First-principles data

| compound | space group | system | functional | remark | result | lab value |
|---|---|---|---|---|---|---|
| ScPb2NbO6 | Amm2 | neutral Pb vacancy, 30-atom cell | PBE | - | mean outward relaxation of the nearest neighbours around the defect 0.256 Å; largest host-atom relaxation distance 0.413 Å | - |
| (0 0 1) rock-salt MgSe surface | - | t_film = 10.9 Å | PBE | - | EA 3.30 eV | - |
| ordered Sc0.875In0.125N | C2/m | - | PBE0 | - | computed max. energy gap near EF 2.056 eV; computed energy gap between occupied and unoccupied states 2.056 eV | - |
| TaNbC | P3m1 | neutral vacancy on the tantalum sublattice, 27-atom supercell, elemental reference states | PET-OMat-S (machine-learned potential) | - | ΔEf 4.33 eV | - |
| HfZrTi2Se8 | P2/m | - | PBE+D3(BJ) | - | E_form -1.21 eV/atom | - |
| (10-10) wurtzite InN surface | P63mc | t_film = 9.3 Å | optB88-vdW | - | EA 4.85 eV | InN (P63mc): electron affinity = 5.8 eV (approximate) |
| CoNiSi4 | R-3m | neutral silicon on the nickel site, 24-atom supercell, elemental reference states | PBEsol | - | ΔEf 3.13 eV | - |
| ordered BiSbS1.5Te0.75Se0.75 | Pm | - | PBE+D3(BJ) | - | E_form -0.28 eV/atom | - |
| MgScAlO4 | R3m | - | PBEsol | - | unit-cell parameter a 3.242 Å; c 24.84 Å | - |
| (1 1 0) Ta2NbRu3 surface | P4/mmm | t_film = 8.7 Å | SevenNet-l3i5 (machine-learned potential) | - | surface energy 1.81 J/m^2 | - |
| GeHf5N8 | Pm | - | r2SCAN | doubtful: it includes the strain energy of another functional's geometry | E_form -1.42 eV/atom | - |
| (1 1 0) ordered Al0.5In0.5N surface | P4/mmm | t_film = 8.8 Å | HSE06@PBE | - | E_vac − E_VBM 4.49 eV | - |
| alpha-GeSe | Pnma | two-dimensional structure, 1L | HSE06@PBE | - | computed Eg^dir 1.588 eV | GeSe (Pnma): smallest direct gap = 1.52 eV (nanostructure, 4 layers, diffuse reflectance) |
| WSiC2 | P63mc | substitutional phosphorus on the carbon site (4-fold site), site fraction 1/16 | PBE | doubtful: the average over energy may be far from the value at the Fermi level itself, and can even change the other way | density of states within about 0.4 eV of the Fermi energy 0.388 states/eV per atom | - |
| Ta2CN | Pmma | - | PBE | - | density of states within about 0.4 eV of the Fermi energy 0.432 states/eV per atom | - |
| (0 1 0) Ga3PAsSb surface | Cm | t_film = 8.2 Å | PBE+D3(BJ) | - | E_vac − E_VBM 4.94 eV | - |